{"compound": "LaY(BO3)2", "space_group": "Pmc2_1", "method": "an estimate of Ce³⁺'s light (PBEsol ΔSCF and a learned potential's force constants)", "estimated Stokes shift for trivalent cerium [eV]": 0.48, "estimated PL linewidth of each Ce(III) doublet component at T = 300 K [meV]": 281}
{"compound": "B2AsPS6", "space_group": "R3", "method": "r2SCAN+rVV10", "volume [A^3/atom]": 19.7}
{"compound": "Co4AlGe3", "space_group": "R3", "method": "r2SCAN, from the Fermi surface", "⟨ωp⟩ [eV]": 2.69}
{"compound": "Ni(BF4)F", "space_group": "C2/c", "method": "r2SCAN+U", "volume [A^3/atom]": 12.0}
{"compound": "Fe6Ga2B", "space_group": "P-62m", "method": "DFT (r2SCAN)", "maximum local magnetic moment [μB]": 2.70, "spontaneous magnetization [T]": 1.68, "absolute spin polarisation at the Fermi level [%]": 71, "FM stabilisation energy against the most favourable competing order [meV per magnetic atom]": 42}
{"compound": "GeSeS", "space_group": "P2_1/c", "method": "DD-RSH-CAM with spin-orbit coupling", "calculated band-gap energy [eV]": 3.27}
{"compound": "MnIn23As7TeSe24", "space_group": "Cm", "method": "r2SCAN+rVV10", "shear modulus μ [GPa]": 16, "elastic modulus [GPa]": 41}
{"compound": "V5Mn4Fe2", "space_group": "I4/mmm", "method": "DFT (r2SCAN)", "bulk modulus B [GPa]": 106}
{"compound": "nickel dichromate", "space_group": "R-3", "method": "r2SCAN+U+rVV10", "crystal density [g/cc]": 3.05}
{"compound": "In3GeO6", "space_group": "Cmc21", "system": "neutral O vacancy", "method": "DFT (r2SCAN)", "vacancy-induced change in total magnetic moment [μB]": 0.00}
{"compound": "Ta3W13SnSb", "space_group": "I4mm", "method": "DFT (r2SCAN)", "weighted surface energy of the Wulff shape [J/m^2]": 0.85, "relative area of the most exposed facet family in the Wulff construction [%]": 79, "equilibrium morphology flatness": 7.08, "degree of elongation of the equilibrium particle shape": 1, "sphericity Ψ of the equilibrium particle shape": 0.52, "energy of formation for a particle 5 nanometres in size [eV atom⁻¹]": 0.220}
{"compound": "CuScTi10O22", "space_group": "C2/m", "method": "r2SCAN+U", "crystal density [g/cc]": 4.00, "decomposition energy ΔEd (compound minus competing phases) [meV per atom]": 32}
{"compound": "Tl2SnO3", "space_group": "Cmcm", "method": "hybrid DFT (HSE06)", "calculated direct band gap [eV]": 2.09, "bandgap calculated with spin–orbit coupling (SOC) [eV]": 2.01}
{"compound": "Au2SiO3", "space_group": "C2/c", "system": "(101) surface", "method": "DFT (r2SCAN)", "surface energy [J/m^2]": 0.65}
{"compound": "chalcocyanite (copper sulfate)", "method": "r2SCAN+rVV10", "heat of formation [eV atom⁻¹]": -1.26, "expt.": "formation enthalpy = -771.4 kJ/mol, or -1.333 eV/atom (orthorhombic)"}
{"compound": "Ba2As", "space_group": "R-3m", "method": "r2SCAN+rVV10", "interlayer slip barrier per unit area [meV/Å^2]": 2.16, "interlayer sliding barrier (at the harder gap if there are two) [meV/Å^2]": 2.16}